## InGaP2 in R-3m
CHGNet 0.3.0 (machine-learned potential) results
remark: without LO-TO splitting
highest zone-center phonon frequency: 212 cm-1
measured: InGaP2 (alloy, F-43m): highest zone-centre phonon 372 cm⁻¹ (infrared transmission)

## Zr3CN2 in Immm, orthorhombic, under uniaxial strain of +2% in the [001] direction
DFT-LDA results
density of states within about 0.2 eV of the Fermi level: 0.286 states/eV per atom